DFT results

CuNi [Pm-3m] was studied in PBEsol (remark: without LO-TO splitting), where its highest optical phonon frequency at Γ equals 274 1/cm.

Within Stillinger-Weber (force field), HgZnSeTe [P3m1] (remark: without LO-TO splitting) is found to have a highest optical phonon frequency at Γ of 306 1/cm.

Within PET-OMAD-S+D3(BJ) (machine-learned potential), YAlO3 [P3m1] (remark: without LO-TO splitting) is found to have a highest optical phonon frequency at Γ of 718 1/cm.

Within PBEsol, AlN (+1% (0001) biaxial strain) (remark: without LO-TO splitting) is found to have a highest optical phonon frequency at Γ of 707 1/cm. When AlN (F-43m) is measured, the highest zone-centre phonon is 646 cm⁻¹ (film, infrared spectroscopic ellipsometry).